Calculated properties

Within PET-OMat-S (machine-learned potential), NbTaHf₄C₆ (C2/m) (remark: without LO-TO splitting) is found to have an ω_max(Γ) of 685 cm-1. Ruddlesden-Popper SnBa₂O₄ ([001]–[100] shear strain: +1.5%) was studied in LDA, where its lowest zone-center optical phonon frequency (negative if imaginary) equals 94.86 cm-1. H5NCl2 (Imm2) was studied in r²SCAN+D3(BJ), where its volume equals 13.6 Å³/atom. SnCu₅ (C2) was studied in PBEsol (remark: without LO-TO splitting), where its ω_max(Γ) equals 238 cm-1. Within HSE06, Rb2NaAuO (P4/mmm) is found to have a calculated band-gap energy of 1.67 eV. Within mBJ, AlSc₃N₄ (Cmmm) (-1.5% biaxial (001) strain at constant perpendicular cell length) is found to have a calculated lowest direct bandgap of 1.167 eV. Ga₅PN₃Sb (R3m) was studied in r2SCAN (remark: without LO-TO splitting), where its ω_max(Γ) equals 704 cm-1. GeNb₂GaSb₂ (P4̄m2) was studied in rev-vdW-DF2, where its mean density of states in a window of roughly ±0.2 eV centred on E_F equals 0.366 states/eV per atom. AgCoCaGe₂ (F222) was studied in r2SCAN (remark: doubtful), where its maximum phonon frequency at Γ (simulation cell) equals 238.7 cm-1. RbCdTlCl6 (P312) was studied in GW (G0W0@HSE06), where its calculated lowest direct bandgap equals 5.310 eV. Ga4NPAs2 (P-42m) was studied in PBEsol, where its lowest zone-center optical phonon frequency (negative if imaginary) equals 86.45 cm-1. Measurements on Cu2Sn0.5Si0.5S3 (alloy, Cc) find a band gap of 1.4 eV. Cu4SnSiS6 (Cm) was studied in HSE06, where its calculated band-gap energy equals 1.54 eV. BaZnGe (P63/mmc) was studied in r2SCAN, where its heat of formation equals -0.59 eV per atom. Within HSE06, Cu2YBiO6 (R3) (remark: doubtful) is found to have a magnetic moment of 0.00 μB/atom. AlLuMgO₄ (Imma) (uniaxially strained by +2% along [010]) was studied in HSE06, where its calculated band-gap energy equals 4.89 eV. Within PBEsol, SnCdAu₂S₃Se (Cm) is found to have a volume of 23.9 Å³/atom. AlInPd₂ (Fm3̄m) was studied in SevenNet-0 (machine-learned potential), where its volume equals 16.5 Å³/atom. Cu₂AgSbS₄ (I4̄2m) was studied in PBEsol, where its elastic constant C44 equals 29.11 GPa, its Hill-averaged Poisson ratio equals 0.365, its longitudinal sound speed in the polycrystalline material equals 4.590 km s⁻¹, its shear sound speed (polycrystalline) equals 2.115 km s⁻¹ and its Debye temperature derived from elastic moduli equals 260.3 K. CuTaHf (P4/nmm) was studied in HSE12, where its mean density of states in a window of roughly ±0.2 eV centred on E_F equals 0.587 states/eV per atom. Within HSE06, L12 Co₃V is found to have a mean density of states in a window of roughly ±0.2 eV centred on E_F of 0.309 states/eV per atom and a mean magnitude of the group velocity on the Fermi surface of 4.520 10⁵ m/s. Within PBEsol, B19 AuTi ((001) biaxial strain, ε = +1%) (remark: without LO-TO splitting) is found to have an ω_max(Γ) of 228 cm-1. Within AM05, YLa₃O (Pm3̄m) (pressurized to 1.5 GPa) is found to have a lowest zone-center optical phonon frequency (negative if imaginary) of 92.00 cm-1. Within PBEsol, Ge₅SSe₃Te (R3m) (remark: doubtful: it relaxed to a cell whose proportions differ from the given one's by over 8%) is found to have a harmonic mean of the directional hole effective masses of 0.257 m0, a polycrystalline shear modulus in the Voigt-Reuss-Hill approximation of 31.55 GPa, a Hill Young's modulus E_H of 77.76 GPa, an elastic constant C11 of 116.1 GPa and an elastic constant C12 of 26.03 GPa. ZrTiSnSe6 (P3m1) (+1.5% uniaxial strain along [0001]) was studied in r²SCAN+D3(BJ), where its E_strain equals 0.544 meV/atom and its tension-positive uniaxial stress equals 0.463 GPa.